Simulation summary

Within HSE06 hybrid DFT, Cu2HgSnS2Se2 (P1) (at 4 GPa) is found to have a calculated band gap of 0.54 eV.
Within HSE06 hybrid DFT, W3Co2Al3 (P-62m) (-2.4% biaxial strain in the (11-20) plane) is found to have a calculated band gap of 0.00 eV.
Within HSE06+D3, GaAs5Se6Te3 (P3m1, trigonal) is found to have a calculated band gap of 0.53 eV.
Within HSE06 hybrid DFT, RuF2I2 (Cmmm, orthorhombic) is found to have a calculated band gap of 1.29 eV.
C16H6S6 (C2/c, monoclinic) (at 2 GPa) was studied in HSE06+D3(BJ), where its calculated band gap equals 1.90 eV.
Within HSE06 hybrid DFT, B2 CoFe (Pm-3m, cubic) (ε = +1.6% along [001], all other strain components zero) is found to have a calculated band gap of 0.00 eV. Measurements on unstrained CoFe (phase not stated) find a band gap of 0 eV (metallic, no gap).
Within HSE12, uranium tungsten nitride (UWN4) (P4/mmm, tetragonal) is found to have a calculated band gap of 0.00 eV.
Within HSE06@PBE, wurtzite ZnS (P63mc) is found to have a calculated band gap of 3.38 eV. Experimentally, it has a band gap of 3.91 eV (2H, 2 K, gap at Gamma).
Within WC, calcium tin chloride (CaSnCl6) (P312, trigonal) is found to have a calculated band gap of 2.52 eV.
Within vdW-DF-cx, 2H-molybdenum(IV) telluride (P63/mmc, hexagonal) is found to have a calculated band gap of 0.70 eV. Measurements on MoTe2 (P63/mmc) find a band gap of 0.86 eV (2H, 300 K, near-infrared transmission in diamond anvil cell).
Cu2SiTe4 (I-42m) was studied in HSE06 hybrid DFT, where its calculated band gap equals 0.00 eV.
cadmium(II) sulfide (P3m1, trigonal) was studied in evGW0@r²SCAN, where its calculated band gap equals 2.21 eV. Experimentally, CdS (phase not stated) has a band gap of 2.4 eV (bulk macrocrystals).
tritantalum pentanitride (Cmcm, orthorhombic) (biaxial ε∥ = +1%, (100) plane) was studied in HSE06 hybrid DFT, where its calculated band gap equals 2.29 eV.
Within HISS, gallium aluminum indium nitride (Ga4AlInN6) (Cmmm, orthorhombic) (uniaxial strain ∥ [001]: -0.8%) is found to have a calculated band gap of 2.09 eV.
Within vdW-DF-C09, Bi3SbV4O16 (P2) (+1.6% biaxial strain in the (100) plane) is found to have a calculated band gap of 2.02 eV.
Ga2SeTe2 (Imm2, orthorhombic) (ε = +2.25% along [100], all other strain components zero) was studied in HSE06 hybrid DFT, where its calculated band gap equals 1.90 eV. Measurements on unstrained Ga2SeTe2 (defect zincblende, vacancies without long-range order, F-43m) find a band gap of 1.27 eV (optical transmission and reflectance).
Within GFN1-xTB (tight binding), beta-trisilicon tetranitride (uniaxial strain ∥ [0001]: -2.4%) is found to have a calculated band gap of 4.60 eV. Experiment gives unstrained Si3N4 (amorphous) a band gap of 5.0 eV (stoichiometric).
Within r²SCAN0, Ge2SSe3 (Cm, monoclinic) is found to have a calculated band gap of 2.99 eV.
IrCo5Ag2 (Amm2) (-0.5% uniaxial strain along [001]) was studied in HSE06 hybrid DFT, where its calculated band gap equals 0.00 eV.
molybdenum(IV) oxide (Pa-3, cubic) ([001]–[110] shear strain: +3.6%) was studied in r²SCAN-L, where its calculated band gap equals 0.00 eV.
Within DFT (PBEsol), thallium rubidium lanthanum oxide (TlRbLa2O4) (P-6m2, hexagonal) is found to have a calculated band gap of 2.16 eV.
Within HSE06 hybrid DFT, bixbyite-type iron sesquioxide is found to have a calculated band gap of 2.26 eV. When it is measured, the band gap is 1.9 eV (β).
MgPd2Zn intermetallic (Pm-3m, cubic) was studied in HSE06 hybrid DFT, where its calculated band gap equals 0.00 eV.
Within DFT-LDA, AuSnBi intermetallic (Fddd, orthorhombic) is found to have a calculated band gap of 0.00 eV.
C14H22CuN4 (P-1, triclinic) (at 1 GPa) was studied in DFT-LDA, where its calculated band gap equals 1.08 eV.
La3LuTe2SeS (Pm) was studied in HISS, where its calculated band gap equals 0.00 eV.
LaY3Ag2 intermetallic (P4/mmm, tetragonal) was studied in DFT (PBEsol), where its calculated band gap equals 0.00 eV.
Within HSE06+D3, Zn2In2S5 (R3m) (-0.75% biaxial strain in the (11-20) plane) is found to have a calculated band gap of 1.10 eV. As measured, unstrained Zn2In2S5 (IIIa, R3m) has a band gap of 2.62 eV (300 K, direct, E perpendicular to c, reflection).
Within HSE12s, barium dicarbide (C2/c, monoclinic) is found to have a calculated band gap of 3.36 eV.
Within r2SCAN meta-GGA, Ca5In intermetallic (C2/m, monoclinic) is found to have a calculated band gap of 0.00 eV.
Within HSE06@PBE, PbCl2-type tin dichloride (initial structure: P21/c) is found to have a calculated band gap of 3.88 eV. In experiments on it, the band gap is 3.9 eV.
Within DD-r²SCANH, AgH2OCl (Pmma) is found to have a calculated band gap of 4.33 eV.